Calculated properties

Task: estimate the DD-r²SCANH result for ordered AlAs0.5Sb0.5 (I-42d) (under biaxial strain of +2.4% in the (001) plane).
Answer: theoretical band gap 1.7 eV

Task: estimate the LDA result for Sn2Hf (I4/mcm) (remark: doubtful: it includes the strain energy of another functional's geometry).
Answer: formation energy -0.2 eV per atom

Task: estimate the r²SCAN result for chalcopyrite copper indium disulfide (under 4.5 GPa pressure).
Answer: volume 20 Å³ per atom
When CuInS2 (I-42d) at ambient pressure is measured, the volume is 21.22 Å³/atom (diffraction).

Q: What does HSE give for YKS2 (P-3m1)?
A: The theoretical smallest direct gap is 4.083 eV and the median energy of the optical transitions is 7.494 eV.

Task: estimate the r²SCAN result for tetragonal SiS2 (I-42d).
Answer: bulk modulus 30 GPa

Q: What does TASK give for TiSiC2 (R3m)?
A: The electron effective mass is 0.76 electron masses.

Task: estimate the r²SCAN result for Co2Al2SnSi (Imma).
Answer: density of states within about 0.4 eV of the Fermi level 0.320 states/eV per atom, spin polarisation near the Fermi level 19.34 % and largest spin moment on one atom 0.676 μB

Q: What does r²SCAN give for ordered PbSe0.5Te0.5 (R-3m) (under biaxial strain of +3% in the (0001) plane) (remark: without LO-TO splitting)?
A: The highest zone-center phonon is 132 cm⁻¹.

Task: estimate the GGA-PBEsol result for InGd3O (P-4m2).
Answer: elastic constant C44 48.17 GPa, highest zone-centre vibration of the computed cell 391.1 cm⁻¹, largest spin moment on one atom 6.921 μB, Poisson's ratio (Hill average) 0.247, longitudinal speed of sound in a polycrystal 4.064 km/s and transverse speed of sound in a polycrystal 2.356 km/s

Q: What does GGA-PBEsol give for Zn3Mg2Ca (P4/mmm)?
A: The volume is 19 Å³ per atom.

Q: What does r²SCAN give for ordered CsSr0.5Ca0.5Cl3 (Fm-3m)?
A: The electron effective mass is 0.41 electron masses.

Q: What does r²SCAN give for Pt6MoZn (P4/mmm)?
A: The volume is 15 Å³ per atom.